Computed values

When anatase hafnium oxide in I41/amd (-1% (001) biaxial strain) is calculated with DFT (PBEsol), the volume is 14 Å³/atom. In experiments on unstrained HfO2 (P21/c), the volume is 11.53 Å³/atom (diffraction).
We ran DFT (PBEsol) on Cr3Si-type trimolybdenum silicide (remark: doubtful) and found that its density of states at the Fermi level is 0.513 states/eV per atom.
We ran PET-MAD-S 1.6 (machine-learned potential) on B2AlP2As in P3m1 and found that its bulk modulus is 111 GPa.
When NaPbI3 in Pm-3m is calculated with LDA (VWN), the calculated band gap is 1.1 eV.
We ran DFT (PBEsol) on tetragonal TiNiSi2 in P4/mmm (+3% (001) biaxial strain) (remark: without LO-TO splitting) and found that its highest zone-center phonon frequency is 396 cm-1.
We ran GFN1-xTB (tight binding) on cubic AlB3As4 in P-43m (-3% (001) biaxial strain) and found that its energy relative to the unstrained cell is 20.14 meV/atom and its mean in-plane stress, positive in tension is -7.333 GPa.
We ran DFT (PBEsol) on tetragonal BaSrHf2O6 in P4/mmm and found that its volume is 14 Å³/atom.
When tetragonal PbTiO3 in P4mm (+3% uniaxial strain along [110], other dimensions held) is calculated with MACE-MPA-0 (machine-learned potential), the energy relative to the unstrained cell is 8.068 meV/atom and the uniaxial stress, positive in tension is 5.879 GPa.
We ran DFT (PBE) on Gd3AlC in Pm-3m (+1% biaxial strain in the (001) plane) and found that its density of states within about 0.2 eV of the Fermi level is 0.468 states/eV per atom, its spin polarisation near the Fermi level is -16.58 %, its largest spin moment on one atom is 6.822 μB, its energy relative to the unstrained cell is 2.161 meV/atom and its mean in-plane stress, positive in tension is 1.538 GPa.
When monoclinic In2SbBr in Cm is calculated with PBE+D3(BJ), the lowest optical phonon at the zone centre (negative if imaginary) is 22.32 cm⁻¹.
When zincblende mercury telluride (+1.6% axial strain along [110] at fixed cross-section) is calculated with MACE-MPA-0 (machine-learned potential), the lowest optical phonon at the zone centre (negative if imaginary) is 91.38 cm⁻¹.
We ran MACE-MPA-0 (machine-learned potential) on hexagonal MgIn2GeO6 in P-6m2 and found that its elastic constant C44 is 70.28 GPa.
When rhombohedral SrAl2ZrO6 in R32 (at a pressure of 6 GPa) is calculated with hybrid DFT (HSE06), the calculated smallest direct gap is 5.083 eV.
When AuIn2 in Fm-3m is calculated with CHGNet 0.3.0 (machine-learned potential), the longitudinal speed of sound in a polycrystal is 2.179 km/s, the transverse speed of sound in a polycrystal is 0.566 km/s and the elastic Debye temperature is 65.83 K. When AuIn2 (Fm-3m) is measured, the Debye temperature is 187 K (CaF2 type, calorimetric, extrapolated to 0 K).
We ran DFT (LDA) on CsCl-type IrAl and found that its bulk modulus is 261 GPa.
When trigonal InBNSb in P3m1 is calculated with DFT (LDA), the density of states within about 0.2 eV of the Fermi level is 0.298 states/eV per atom.
When cubic PdFe in Pm-3m is calculated with DFT (LDA) (remark: not the ground state), the largest spin moment on one atom is 2.922 μB. Experiment gives PdFe (CuAuI type, P4/mmm) an ordered moment of 2.85 μB (for Fe).
When tetragonal Ba2ZrTiO6 in P4mm is calculated with HSEsol, the calculated smallest direct gap is 3.926 eV.
When a two-dimensional crystal of hafnium diselenide is calculated with optB88-vdW, the electron affinity is 5.1 eV.
When rocksalt niobium carbide in Fm-3m is calculated with DFT (PBE), the bulk modulus is 302 GPa. Experimentally, it has a bulk modulus of 311 GPa (NaCl type).
When trigonal SnWS3Se in P3m1 is calculated with DFT (LDA) (remark: doubtful: it includes the strain energy of another functional's geometry), the formation energy is -0.4 eV/atom.
When hexagonal WMoO4 in P-6m2 (-1% (0001) biaxial strain) is calculated with HSEsol, the calculated band gap is 1.3 eV.
We ran DFT (PBE) on a sheet of MoSeTe and found that its mean in-plane Young's modulus of the sheet is 90.52 N/m.
We ran DFT (PBE) on CrNi2Pb3 in I41/amd and found that its formation energy is 0.3 eV/atom.